DFT results

Calculations on ordered MoS0.25Se1.75 (Cm) with PBE+D3(BJ) yield a hole mass (harmonic mean over directions) of 0.899 m_e.
Calculations on Cu2GaAlSe4 (I-4) (-1.5% uniaxial strain along [001]) with rSCAN yield a hole mass (harmonic mean over directions) of 0.306 m_e.
With GGA-PBEsol, we obtain for nantokite (CuCl) a hole mass (harmonic mean over directions) of 0.698 m_e. Measurements on it find a hole mass of 2 m_e (experimental value from a literature table).
Calculations on Zn3V2O8 (Cmce) (+2.4% biaxial strain in the (100) plane, other dimensions held) with r²SCAN (remark: doubtful) yield a hole mass (harmonic mean over directions) of 1.565 m_e.
With LDA, we obtain for Ga3AlSb4 (Amm2) (remark: doubtful: the gap is so narrow that the bands may be inverted) a hole mass (harmonic mean over directions) of 0.047 m_e.
Calculations on ordered SnS1.75Se0.25 (P3m1) with LDA yield a hole mass (harmonic mean over directions) of 0.564 m_e.
With LDA, we obtain for TiSiO4 (P2) (+2% biaxial strain in the (010) plane) (remark: doubtful) a hole mass (harmonic mean over directions) of 1.954 m_e.
With GGA-PBE, we obtain for zinc-blende AlP (+2.4% uniaxial strain along [110]) a hole mass (harmonic mean over directions) of 0.344 m_e, an energy relative to the unstrained cell of 4.491 meV/atom and a uniaxial stress, positive in tension of 2.853 GPa.
Calculations on GaAl2N3 (Cm) with GGA-PBE yield a hole mass (harmonic mean over directions) of 0.589 m_e.
With r2SCAN+rVV10, we obtain for Pb3S2Te (I4/mmm) a hole mass (harmonic mean over directions) of 0.153 m_e.
Calculations on TiGeSi2O8 (Immm) (-1% biaxial strain in the (100) plane) with LDA yield a hole mass (harmonic mean over directions) of 1.399 m_e.
With LDA, we obtain for ordered In0.75Ga0.25Se (P3m1) (-2% biaxial strain in the (0001) plane) a hole mass (harmonic mean over directions) of 0.151 m_e.